Formula & Space group & Case & Method & Remark & Result & measured \\
\hline
tetragonal NiIr$_{7}$ & I4/mmm & lattice parameters set to NiCu$_{7}$ values & MACE-MPA-0 (machine-learned potential) & - & elastic stiffness constant C$_{44}$ 405.8 GPa; Poisson's ratio (Hill) 0.320; longitudinal wave velocity of the polycrystalline aggregate 7.485 km s⁻¹; polycrystalline transverse sound velocity 3.854 km s⁻¹; Debye temperature from elastic constants 563.1 K & - \\
tetragonal Cu$_{3}$AgIn$_{5}$ & I$\bar{4}$m2 & - & BLYP & - & DOS near E$_{F}$ (about ±0.2 eV) 0.327 states/eV per atom & - \\
tetragonal V$_{3}$B$_{2}$ & P4/mbm & +1.6% equibiaxial strain in (001), other strain components zero & DFT-PBEsol & doubtful: two programs disagree under PBEsol & reflectivity at 589 nm 48.89 %; imaginary part of the refractive index at 589 nm 2.655; n at 193 nm 1.423; imaginary part of the refractive index at 193 nm 2.122 & - \\
monoclinic ZnBe$_{2}$S$_{3}$ & Cc & - & DFT-HSE06 & - & theoretical density 3.115 g/cm^3; avg. NN distance r$_{NN}$ 2.134 Å; a 6.157 Å; cell length b 10.71 Å; unit cell dimension c 6.140 Å; interaxial angle β in the conventional cell 109.0 degrees & - \\
tetragonal Zr$_{2}$FeGaC & P4/mmm & - & vdW-DF2 & not the ground state & magnetic moment per atom 0.4 μB per atom & - \\
PdAuAl2 & P-3m1 & on the lattice of PdAuIn2 & MACE-MPA-0 (machine-learned potential) & - & elastic stiffness constant C$_{44}$ 1.16 GPa; Poisson's ratio (Hill) 0.340 & - \\
monoclinic Ag$_{2}$CdSiSeTe$_{3}$ & Cm & P1 chemical order, 50% hetero-pairs & DFT-PBEsol & - & cell volume per atom 29 A^3/atom & - \\
orthorhombic Au$_{2}$CdSiSe$_{4}$ & Pmn2$_{1}$ & - & evGW0@PBEsol & - & calculated lowest direct bandgap 1.853 eV; median of the energy distribution of optical transitions 5.092 eV & - \\
orthorhombic Pt$_{2}$FeCo & Imm2 & - & DFT-r2SCAN & - & magnetic moment per atom 1.5 μB per atom & - \\
alpha-Mg$_{2}$C$_{3}$ & - & biaxially strained by -1% in the (001) plane & rSCAN & - & cell volume per atom 12 A^3/atom & - \\
Ga8P4As3Sb & P3m1 & - & DFT-HSE06 & - & calculated lowest direct bandgap 0.438 eV; median of the energy distribution of optical transitions 4.769 eV & - \\
trigonal SiBi$_{4}$Te$_{7}$ & P$\bar{3}$m1 & biaxially strained by -0.75% in the (0001) plane & r²SCAN+rVV10 & - & a 4.308 Å; unit cell dimension c 24.64 Å; theoretical density 7.367 g/cm^3; avg. NN distance r$_{NN}$ 3.039 Å; shortest Bi–neighbor distance in the first coordination shell 3.048 Å; first-shell Bi bond distance (max.) 3.268 Å & - \\
tetragonal MgCdSi$_{2}$As$_{4}$ & I$\bar{4}$ & - & evGW@r²SCAN & - & calculated energy gap 1.8 eV & - \\
BiFeO3 & P4mm & +1.5% uniaxial strain along [100] & r²SCAN+rVV10 & - & cell volume per atom 13 A^3/atom & unstrained BiFeO3 (R3c): volume = 12.46 Å³/atom (298 K, diffraction) \\
rhombohedral Ti$_{2}$CoCuAl$_{4}$ & R$\bar{3}$m & - & PBEsol+DMFT & - & maximum long-time d-shell magnetic moment in the paramagnetic phase 0.509 μB; largest unscreened (instantaneous) d-shell local moment 1.774 μB; quasiparticle mass renormalization 1.433 & - \\
SrPdPO6 & P312 & - & DFT-r2SCAN & - & bulk modulus B$_{0}$ 123 GPa & - \\
C6H6O4 & P21 & at 1 GPa & PBEsol+D3 & - & calculated energy gap 3.2 eV & - \\
tetragonal SrCuSF & P4/nmm & uniaxial strain ε = -3.6% along [001] & DFT-PBEsol & - & calculated lowest direct bandgap 1.734 eV & unstrained SrCuSF (P4/nmm): band gap = 3.1 eV \\
trigonal PbMnZnF$_{6}$ & P312 & lattice parameters set to BaMnZnF$_{6}$ values & DFT-HSE06 & - & magnetic moment per atom 0.6 μB per atom & - \\
rhombohedral SbAl$_{4}$PAs$_{4}$ & R3m & - & GFN1-xTB (tight binding) & - & cell volume per atom 23 A^3/atom & - \\
rhombohedral MgZnO$_{2}$ & R3m & - & DFT-r2SCAN & without LO-TO splitting & top zone-centre optical mode 630 cm^-1 & - \\
trigonal Mg$_{3}$Hg$_{3}$Se$_{5}$Te & P3m1 & - & PBEsol0 & - & calculated lowest direct bandgap 0.831 eV & - \\
rhombohedral Sc$_{2}$Ti$_{2}$Ir$_{3}$ & R$\bar{3}$m & uniaxial strain ε = +1.5% along [1$\bar{1}$00] & DFT-PBEsol & - & cell volume per atom 17 A^3/atom & - \\
tetragonal LaLiF$_{4}$ & P4/mmm & - & DFT-HSE06 & doubtful & harmonic average of the effective mass of holes over crystal directions 2.751 m_0 & - \\